Simulation summary

LuY2FeCo8 (R3m) was studied in r²SCAN, where its magnetic moment equals 1.10 μB per atom.
Within HISS, MoMn2B4 (Immm) is found to have a magnetic moment of 0.82 μB per atom.
A slab model of the (001) surface of CoNi2 (about 12 Å thick ({111} on the underlying cubic axes), with Fe for the outermost Ni) was studied in HSE, where its magnetic moment equals 1.71 μB per atom.
Within r²SCAN, Fe5Ni6Cu (Cmmm) is found to have a magnetic moment of 1.57 μB per atom.
Within GGA-PBEsol, a (11-20) film of Mn2ZnC (about 8 Å thick (on the ordered crystal's own axes), with Cr for the outermost Mn) is found to have a magnetic moment of 0.75 μB per atom.
The (100) surface of Fe2PdNi (I4/mmm) (3.6 Å film) was studied in HSEsol, where its magnetic moment equals 1.92 μB per atom.
Within HSEsol, LiMnF4 (P21/c) is found to have a magnetic moment of 0.67 μB per atom.
Ag2Cu2TeO6 (010) (C2/m) (4.4 Å film) was studied in GGA-PBEsol (remark: not the ground state), where its magnetic moment equals 0.17 μB per atom.
Within r²SCAN, a slab model of the (100) surface of Rb3NiO2 (about 9 Å thick) is found to have a magnetic moment of 0.17 μB per atom.
Within r²SCAN, the (0001) surface of Ru2Co (P-3m1) (18.9 Å film) is found to have a magnetic moment of 0.93 μB per atom.
MnNiS2O8 (P-3m1) was studied in r²SCAN, where its magnetic moment equals 0.58 μB per atom.
Within GGA-PBEsol, the (110) surface of Fe2CoAl (F-43m) (9.9 Å film) is found to have a magnetic moment of 1.34 μB per atom.
InMnI3 (001) (C2/m) (10.6 Å film) was studied in BEEF-vdW (remark: not the ground state), where its magnetic moment equals 1.00 μB per atom.
Within HSE, elpasolite Rb2NaNiF6 (110) (5.9 Å film) is found to have a magnetic moment of 0.10 μB per atom.
Within MVS, MnIr2Al4 (0001) (R-3m) (20.1 Å film) is found to have a magnetic moment of 0.46 μB per atom.
Within DFT-LDA, SrMnNiAs2 (100) (I-4m2) (8.0 Å film) is found to have a magnetic moment of 0.39 μB per atom.
Within HSE, MnFeSn4 (100) (I422) (12.9 Å film) is found to have a magnetic moment of 0.95 μB per atom.
Within GGA-PBEsol, the (11-20) surface of RhCo3Ni2 (P3m1) (7.6 Å film) is found to have a magnetic moment of 1.21 μB per atom.
Within r²SCAN, a slab model of the (11-20) surface of SrLaZn2Si2 (about 8 Å thick (on the ordered crystal's own axes), with Gd for the outermost La) is found to have a magnetic moment of 0.74 μB per atom.
Fe2NiGa (I4/mmm) was studied in HSE, where its magnetic moment equals 1.55 μB per atom. In experiments on Fe2NiGa (inverse Heusler, Hg2CuTi type, F-43m), the saturation moment per atom is 1.222 μB (SQUID magnetometry).
A (100) film of RuAl8 (about 13 Å thick ({110} on the underlying cubic axes), with Ti for the outermost Al) was studied in GGA-PBEsol, where its magnetic moment equals 0.04 μB per atom.
Within HSE, a slab model of the (11-20) surface of Mn2FeCo (about 7 Å thick, with Ni for the outermost Mn) is found to have a magnetic moment of 2.54 μB per atom.
Within HSE, the (100) surface of LuFe4Ge2 (P42/mnm) (10.5 Å film) is found to have a magnetic moment of 1.49 μB per atom.
Within GGA-PBEsol, MgCr5Te8 (F-43m) is found to have a magnetic moment of 1.14 μB per atom.
Within rVV10, VPt3S4Se4 (Pm) is found to have a magnetic moment of 0.08 μB per atom.
Mn2TiS4 (010) (C2/m) (6.6 Å film) was studied in HSE (remark: doubtful: the result may owe much to the strain of another method's geometry), where its magnetic moment equals 1.43 μB per atom.
Within r²SCAN+D3(BJ), OsO2Cl2 (I4/mmm) is found to have a magnetic moment of 0.16 μB per atom.
Within HSE, Pd2Ni (001) (C2/m) (11.6 Å film) is found to have a magnetic moment of 0.61 μB per atom.
Within GGA-PBEsol, Fe3Ge2 (10-11) (R-3m) (16.7 Å film) is found to have a magnetic moment of 1.00 μB per atom.
Within r²SCAN, SrRhO4 (C2/c) is found to have a magnetic moment of 0.50 μB per atom.
UAs (uranium monoarsenide) (Fm-3m) was studied in MVS, where its magnetic moment equals 1.35 μB per atom.
MgGaVS3Se (Cm) was studied in HSE, where its magnetic moment equals 0.29 μB per atom.